Experiment gives WB2 (P6/mmm) a = 3.02, c = 3.05 Å (diffraction). Experiment gives WB2 (phase not stated) a density of 13 g/cm³. We ran GGA-PBEsol on AlB2-type WB2 (P6/mmm) and found that its ρ_calc is 13.08 g/cm³, its ⟨d_NN⟩ is 1.961 Å, its a is 3.013 Å, its c lattice constant is 3.319 Å and its ⟨d_NN⟩ (W site, 12-fold coordination) is 2.404 Å.

When half-Heusler LuNiBi (F-43m) (-1.5% biaxial strain in the (001) plane, other dimensions held) is calculated with GGA-PBE, the E_strain is 6.610 meV atom⁻¹ and the average of the two in-plane principal stresses (tension taken as positive) is -3.256 GPa.

When Zr4MoN5 (R-3m) is calculated with GGA-PBE, the average volume per atom is 11.8 A^3/atom.

When Sr3Ni2MoO9 (P63/mmc) is calculated with PBE+U, the magnetic moment is 0.13 μB/atom.

When Sr3ZrHfTiO9 (Amm2) (-0.75% biaxial strain in the (100) plane) is calculated with r2SCAN meta-GGA, the average volume per atom is 13.3 A^3/atom.

We ran GGA-PBEsol on ScAlN2 (C2/m) (remark: doubtful) and found that its ε(0) is 44.3.

When a sheet of MoSeTe is calculated with GGA-PBEsol, the ⟨d_NN⟩ is 2.579 Å, the thickness excluding van der Waals radii is 3.656 Å, the a is 3.382 Å, the b-axis length is 5.838 Å and the ⟨d_NN⟩ (Mo site, 8-fold coordination) is 2.780 Å.

We ran DFT-LDA on Te2As2S (C2/m) (-1.2% biaxial strain in the (100) plane) and found that its average volume per atom is 24.2 A^3/atom.

When HfTlAlAs2 (P-4m2) is calculated with GGA-PBE, the average volume per atom is 27.9 A^3/atom.

When GeSi4C5 (Cm) (+3% biaxial strain in the (100) plane) is calculated with r2SCAN meta-GGA, the a is 16.36 Å, the b-axis length is 3.168 Å, the c lattice constant is 4.603 Å, the ρ_calc is 3.553 g/cm³, the ⟨d_NN⟩ is 1.837 Å and the smallest first-neighbour distance of germanium is 1.979 Å.

We ran rev-vdW-DF2 on WMoTe4 (P-6m2) (+2% biaxial strain in the (0001) plane) and found that its CBM effective mass is 0.76 m_0.

We ran GGA-PBE on InPS4 (I-4) (-2% biaxial strain in the (001) plane) and found that its E_strain is 1.293 meV atom⁻¹ and its average of the two in-plane principal stresses (tension taken as positive) is -0.360 GPa.

We ran DFT-LDA on CoI2 (P-3m1) and found that its average volume per atom is 23.9 A^3/atom.

We ran PET-OMAD-S (machine-learned potential) on Ba3La2S6 (I4/mmm) (remark: without LO-TO splitting) and found that its highest phonon wavenumber at q = 0 (without LO–TO splitting) is 326 cm⁻¹.

When PtTl4 (Im-3m) (at 1 GPa) is calculated with DFT-LDA, the electronic DOS in a window of about ±0.2 eV centered on the Fermi energy is 0.540 states/eV per atom.

We ran GGA-PBEsol on In2CuSn (C2/m) and found that its smallest first-neighbour distance of copper is 2.677 Å and its maximum distance from Cu to its first-shell neighbors is 2.703 Å.

When YAlO3 (R32) (at 2 GPa) is calculated with GGA-PBEsol (remark: without LO-TO splitting), the highest phonon wavenumber at q = 0 (without LO–TO splitting) is 705 cm⁻¹.

We ran r2SCAN meta-GGA on TiSiC2 (P3m1) (+3% biaxial strain in the (0001) plane) (remark: doubtful) and found that its CBM effective mass is 0.89 m_0.

We ran PBE0@PBE on YAlTaNbO8 (P2) (+1% uniaxial strain along [010]) and found that its calculated band gap E_g is 6.00 eV.

We ran GGA-PBE on ScAgSe2 (R3m) and found that its hole eff. mass (directional harmonic avg.) is 0.325 m_0.

When unstrained PbSe (Fm-3m) is measured, the zone-centre TO phonon is 5.4 meV (far-infrared reflection). When rocksalt PbSe (Fm-3m) (+2% biaxial strain in the (111) plane, other dimensions held) is calculated with PET-OMAD-S (machine-learned potential) (remark: without LO-TO splitting), the highest phonon wavenumber at q = 0 (without LO–TO splitting) is 34 cm⁻¹.

We ran revPBE+D3(BJ) on CdZn2S3 (P3m1) and found that its hole eff. mass (directional harmonic avg.) is 0.517 m_0.

We ran PET-OMAD-S (machine-learned potential) on Cd4ZnTe5 (Imm2) (-3% biaxial strain in the (001) plane) and found that its E_strain is 8.278 meV atom⁻¹ and its average of the two in-plane principal stresses (tension taken as positive) is -1.340 GPa.

When Ga4AlP2As3 (R3m) (-0.75% biaxial strain in the (0001) plane) is calculated with PET-OMat-S+D3(BJ) (machine-learned potential), the E_strain is 1.228 meV atom⁻¹ and the average of the two in-plane principal stresses (tension taken as positive) is -1.253 GPa.